Computed values

With DFT (PBEsol), we obtain for TiWN2 in P-6m2 (P-6m2 order with 25% unlike pairs) an average volume per atom of 9.8 Å³/atom.

Calculations on hexagonal WP in No. 186 with r2SCAN meta-GGA yield an average volume per atom of 16.4 Å³/atom. In experiments on WP (Pnma), the volume is 14.39 Å³/atom (diffraction).

Calculations on orthorhombic MnSeO4 in No. 63 (alternating spin-up and spin-down (001) planes) with RPBE+U yield an average volume per atom of 14.6 Å³/atom. Experiment gives MnSeO4 (Pnma) a volume of 13.39 Å³/atom (diffraction).

With r2SCAN meta-GGA, we obtain for rhombohedral Ni3Cu3Sn2 in No. 160 (at 4.5 GPa) an average volume per atom of 12.9 Å³/atom.

Calculations on Pd2Ni2GeSi3 in Pm (+3% biaxial strain in the (001) plane) with PET-OMat-S (machine-learned potential) yield an average volume per atom of 14.4 Å³/atom.

With DFT (PBE), we obtain for hexagonal MnFe2Co in No. 187 (remark: doubtful) an average volume per atom of 10.6 Å³/atom.

Calculations on cubic Ga3O4 in No. 227 with r2SCAN meta-GGA yield an average volume per atom of 10.9 Å³/atom.

Calculations on W4MoC5 in Cm (-1% uniaxial strain along [010]) with MACE-MPA-0 (machine-learned potential) yield an average volume per atom of 10.2 Å³/atom.

With PET-MAD-S 1.6 (machine-learned potential), we obtain for hexagonal HfSiC2 in No. 186 (-0.8% (0001) biaxial strain) an average volume per atom of 13.0 Å³/atom.

With PET-OMAD-S (machine-learned potential), we obtain for monoclinic In6Se7 in No. 11 an average volume per atom of 25.3 Å³/atom. Experiment gives In6Se7 (P21) a volume of 25.55 Å³/atom (diffraction).

With PET-OMat-S (machine-learned potential), we obtain for CaB2SnO6 in R-3 (at 3 GPa) an average volume per atom of 11.1 Å³/atom. Measurements on CaB2SnO6 (R-3) at ambient pressure find a volume of 10.96 Å³/atom (diffraction).

Calculations on tetragonal CPb9 in No. 82 with SevenNet-l3i5 (machine-learned potential) (remark: doubtful: it relaxed to a cell whose proportions differ from the given one's by over 8%) yield an average volume per atom of 33.3 Å³/atom.

Calculations on SrMg2Pb in P4/mmm with PET-MAD-S 1.6 (machine-learned potential) yield an average volume per atom of 30.3 Å³/atom.

Calculations on hexagonal diamond Sn in P63/mmc with GFN1-xTB (tight binding) yield an average volume per atom of 34.5 Å³/atom. As measured, Sn (I41/amd) has a volume of 27.06 Å³/atom (298 K, diffraction).

Calculations on tetragonal Cu2InAlS4 in No. 82 (-2% (001) biaxial strain) with DFT (PBE) yield an average volume per atom of 19.9 Å³/atom.

With r2SCAN meta-GGA, we obtain for monoclinic Si8C5Ge3 in No. 6 an average volume per atom of 13.4 Å³/atom.

Calculations on trigonal PbRuPAs in No. 156 with WC yield an average volume per atom of 23.0 Å³/atom.

Calculations on tetragonal Ba2BiTaO6 in No. 123 (at 2.5 GPa) with DFT (PBEsol) yield an average volume per atom of 15.4 Å³/atom.

With DFT (PBE), we obtain for cadmium dolomite (MgCdC2O6) an average volume per atom of 10.7 Å³/atom. When MgCdC2O6 (R-3) is measured, the volume is 10.30 Å³/atom (diffraction).

With PBE+D3(BJ), we obtain for trigonal HfZrSnSe6 in No. 156 an average volume per atom of 24.8 Å³/atom.

Calculations on rock salt HfN (at 6 GPa) with DFT (PBEsol) yield an average volume per atom of 11.1 Å³/atom. As measured, HfN (Fm-3m) at ambient pressure has a volume of 11.53 Å³/atom (diffraction).

With PET-OMat-S (machine-learned potential), we obtain for hexagonal CrNiSb in No. 189 (+0.5% (0001) biaxial strain) an average volume per atom of 16.4 Å³/atom.

Calculations on orthorhombic AuCuSn2 in No. 58 with MACE-MPA-0 (machine-learned potential) yield an average volume per atom of 21.7 Å³/atom.

With rigid-ion Morse (force field), we obtain for MgSnO3 in R3c an average volume per atom of 11.2 Å³/atom.